DFT results

Q: What does r²SCAN give for Ti₂W₃CuC₄ [No. 187]?
A: The formation enthalpy is -0.36 eV atom⁻¹.

Q: What does r²SCAN give for MgAl₂GeAs₄ [No. 82]?
A: The formation enthalpy is -0.46 eV atom⁻¹.

Q: What does r2SCAN+rVV10 give for Yb₂Th₃ [No. 164]?
A: The formation enthalpy is 0.03 eV atom⁻¹.

Task: estimate the r²SCAN result for Mg₂Pt [No. 140].
Answer: formation enthalpy -0.74 eV atom⁻¹
In the lab, it shows a formation enthalpy of -195.6 kJ/mol (powder, 298 K, solution calorimetry in tin).

Q: What does r²SCAN give for Gd₂Cu₃ [No. 139]?
A: The formation enthalpy is -0.10 eV atom⁻¹.

Q: What does r²SCAN give for Dy2CoGa8 [P4/mmm]?
A: The formation enthalpy is -0.50 eV atom⁻¹.

Q: What does r²SCAN give for AcTe [No. 225]?
A: The formation enthalpy is -1.76 eV atom⁻¹.

Task: estimate the r²SCAN result for La₃Si₆N₁₁ [No. 100].
Answer: formation enthalpy -1.53 eV atom⁻¹

Task: estimate the r²SCAN result for AcPdP [No. 71].
Answer: formation enthalpy -1.21 eV atom⁻¹

Task: estimate the r2SCAN+rVV10 result for SrMo2N3 [P-6m2].
Answer: formation enthalpy -0.63 eV atom⁻¹

Q: What does r²SCAN give for Lu₅ScGa₁₀O₂₄ [No. 120]?
A: The formation enthalpy is -2.77 eV atom⁻¹.

Task: estimate the r²SCAN result for AcGaGe [No. 164].
Answer: formation enthalpy -0.79 eV atom⁻¹

Q: What does r²SCAN give for TiNb₇B₈S₈ [No. 160]?
A: The formation enthalpy is -1.06 eV atom⁻¹.

Q: What does optB86b-vdW give for Bi₂ZrO₄Cl₂ [No. 139]?
A: The formation enthalpy is -2.13 eV atom⁻¹.

Q: What does r2SCAN+rVV10 give for CrB-type VB?
A: The formation enthalpy is -0.93 eV atom⁻¹.
When it is measured, the formation enthalpy is -138.49 kJ/mol (298 K).

Task: estimate the r2SCAN+U result for Ba₅Ni₃Ti₂O₁₅ [No. 164].
Answer: formation enthalpy -2.46 eV atom⁻¹

Task: estimate the rev-vdW-DF2 result for ThTe₃ [No. 11].
Answer: formation enthalpy -0.95 eV atom⁻¹

Q: What does r2SCAN+rVV10 give for Na₂SnCl₆ [No. 148]?
A: The formation enthalpy is -1.64 eV atom⁻¹.

Task: estimate the r2SCAN+rVV10 result for InCl [No. 225].
Answer: formation enthalpy -0.91 eV atom⁻¹
Experimentally, InCl (II) has a formation enthalpy of -44.5 kcal/mol (298 K).

Q: What does r²SCAN give for ErZn2Si2 [I4/mmm]?
A: The formation enthalpy is -0.33 eV atom⁻¹.

Q: What does r²SCAN give for double perovskite Ca₃WO₆?
A: The formation enthalpy is -3.06 eV atom⁻¹.
Experiment gives it a formation enthalpy of -2933 kJ/mol (298 K).

Q: What does PBEsol give for RhIr₂Te₄Se₂ [No. 12]?
A: The formation enthalpy is -0.37 eV atom⁻¹.

Q: What does PBE give for Pt₃Si [No. 221]?
A: The formation enthalpy is -0.32 eV atom⁻¹.
Experimentally, Pt3Si (phase not stated) has a formation enthalpy of -211 kJ/mol (298 K).

Q: What does r2SCAN+rVV10 give for Cs₂PtAs₂ [No. 63]?
A: The formation enthalpy is -0.65 eV atom⁻¹.